Simulation summary

1. Zn2ScSbSO5 in P1: r2SCAN meta-GGA lattice parameter along the a axis 5.290 Å, lattice parameter b 5.487 Å, lattice parameter c 5.603 Å, crystal density 5.460 g/cm³, mean NN distance 2.022 Å
2. Sn3Pb7 in C2/m: DFT (PBEsol) frequency of the lowest Γ-point optical mode (negative values denote imaginary frequencies) 23.94 cm-1
3. TlRuSr2O6 in Fm-3m: r2SCAN meta-GGA (remark: not the ground state) crystal density 6.928 g/cm³, mean NN distance 2.151 Å, lattice parameter along the a axis 8.207 Å, average Tl-site bond length (6 nearest neighbors) 2.170 Å
4. Ag2S in Cmcm: evGW0@r2SCAN calculated minimum direct band gap 1.933 eV; vs experiment: Ag2S (P21/c): band gap = 1.14 eV
5. La2MnFeO6 in R-3: r2SCAN meta-GGA crystal density 6.850 g/cm³, mean NN distance 2.034 Å, lattice parameter along the a axis 5.570 Å, lattice parameter c 13.12 Å, average Mn-site bond length (6 nearest neighbors) 1.916 Å
6. Zn3BeSe4 in P-43m: r2SCAN+D4 ΔH_f -0.85 eV/atom
7. Al2YSc2N5 in R3m: HSE06 hybrid DFT calculated minimum direct band gap 2.175 eV
8. ZrPd2O6 in P-31m, +1% uniaxial strain along [1-100]: r2SCAN meta-GGA ε_s 23.1
9. BeO in F-43m, at 2 GPa: HSE06+BSE binding energy of the lowest Q = 0 exciton 0.634 eV, lowest bright exciton energy 8.941 eV, refractive index at 589 nm including excitonic effects 1.820; vs experiment: BeO (phase not stated) at ambient pressure: refractive index = 1.73 (at 589 nm, mean index); BeO (wurtzite, P63mc) at ambient pressure: exciton binding energy = 175 meV
10. ZrMgN2 in R-3m, +1% isotropic strain within the (0001) plane: MACE-MPA-0+D3(BJ) (machine-learned potential) E_strained − E_unstrained 3.318 meV per atom, mean in-plane stress σ_∥ (positive = tensile) 4.618 GPa
11. CsHgF in P4/nmm: DFT (PBEsol) frequency of the lowest Γ-point optical mode (negative values denote imaginary frequencies) 20.99 cm-1, mean electronic dielectric constant ε_∞ 6.246, directionally averaged long-wavelength refractive index 2.499
12. TlLiRbSb in R3m: AM05 calculated band gap 0.40 eV
13. CdSiF6 in R-3: PET-MAD-S 1.6+D3(BJ) (machine-learned potential) Voigt–Reuss–Hill shear modulus 23.02 GPa, VRH Young's modulus 56.31 GPa, elastic stiffness c11 61.91 GPa, elastic stiffness c12 2.07 GPa, elastic stiffness c13 28.82 GPa, elastic stiffness c33 80.29 GPa
14. AlB3AsSb3 in Pmm2: DFT (PBEsol) (remark: without LO-TO splitting) top zone-centre optical mode 601 cm-1
15. Zn4V3 in P6/mmm: HSE06 hybrid DFT volume 14.4 Å³ per atom
16. hcp Ag: EAM (force field) volume 17.1 Å³ per atom; vs experiment: volume = 17.81 Å³/atom (diffraction)
17. Sn2CoY in Cmcm: HSE06 hybrid DFT (remark: without LO-TO splitting) top zone-centre optical mode 217 cm-1
18. Pb3S2I2 in C2/m: HISS volume 35.6 Å³ per atom
19. ZnLiHf in P-6m2, lattice fixed to that of HfCuZn: HSE06 hybrid DFT density of electronic states g(E) within roughly 0.2 eV on either side of the Fermi level 0.671 states/eV per atom, average v_F 3.676 10⁵ m/s
20. hexagonal Li3P in P63/mmc, P = 3 GPa: TASK calculated band gap 1.63 eV
21. Tl3SbS3 in R3m: MS0 calculated minimum direct band gap 1.817 eV
22. PtMnO4 in P-1: optB88-vdW+U largest on-site spin moment 3.221 μB
23. beta-KrF2 in P42/mnm: r2SCAN+rVV10 lattice parameter along the a axis 4.481 Å, lattice parameter c 5.732 Å, crystal density 3.515 g/cm³, mean NN distance 1.900 Å, minimum first-shell distance around Kr 1.900 Å, maximum first-shell bond length around krypton 1.900 Å; vs experiment: a = 4.585, c = 5.827 Å (193 K); KrF2 (solid): density = 3.3 g/cm³
24. BeTe in Fm-3m: r2SCAN meta-GGA density of electronic states g(E) within roughly 0.2 eV on either side of the Fermi level 0.274 states/eV per atom, average v_F 6.812 10⁵ m/s, E − E_ZB 588.3 meV per atom
25. Ti3N4 in C2/m: HSE06 hybrid DFT calculated band gap 1.08 eV; vs experiment: Ti3N4 (phase not stated): optical gap = 0.93 eV
26. CuTi4 in I4/m: SOGGA calculated band gap 0.00 eV
27. BiMgK in P4/nmm: HSE06 hybrid DFT lattice parameter along the a axis 4.898 Å, lattice parameter c 8.447 Å, crystal density 4.465 g/cm³, mean NN distance 3.220 Å, average distance between K and its 9 nearest neighbours 3.754 Å; vs experiment: a = 4.881, c = 8.377 Å (295 K, powder X-ray diffraction)
28. Bi2GeS in I-42d, lattice fixed to that of Tl2GeS: HISS calculated band gap 0.00 eV
29. Zn2CdCs2O4 in C2/m: MACE-MPA-0+D3(BJ) (machine-learned potential) volume 17.6 Å³ per atom
30. cubic AlP, under uniaxial strain of +1% in the [110] direction: r2SCAN meta-GGA E_strained − E_unstrained 0.862 meV per atom, longitudinal stress in uniaxial tension (+) or compression (−) 1.352 GPa
31. Pd2In3Mg2Sr in Cm: optB88-vdW density of electronic states g(E) within roughly 0.4 eV on either side of the Fermi level 0.446 states/eV per atom
32. CuNiPdSi in I-4m2: DFT (PBEsol) density of electronic states g(E) within roughly 0.2 eV on either side of the Fermi level 0.418 states/eV per atom, average v_F 6.193 10⁵ m/s, direction-averaged Drude plasma frequency 6.752 eV, ħω_p,ab 5.801 eV, Drude plasma frequency for light polarized along c 8.334 eV, ρ × λ (directional average) 8.652 10⁻¹⁶ Ω m²